Computed values

According to rigid-ion Morse (force field), Zn₂NiO₃ [P-3m1] has a volume of 9.1 Å³ per atom.
At the PET-OMAD-S (machine-learned potential) level, MoP [P4/nmm] shows a volume of 13.6 Å³ per atom. As measured, MoP (P-6m2) has a volume of 14.35 Å³/atom (diffraction).
According to DFT (PBEsol), NbIr₃ [Pm-3m] has a volume of 14.6 Å³ per atom. Experiment gives it a volume of 14.75 Å³/atom (diffraction).
At the DFT (PBE) level, PtRu₃SiGe₃ [Pm] shows a volume of 15.1 Å³ per atom.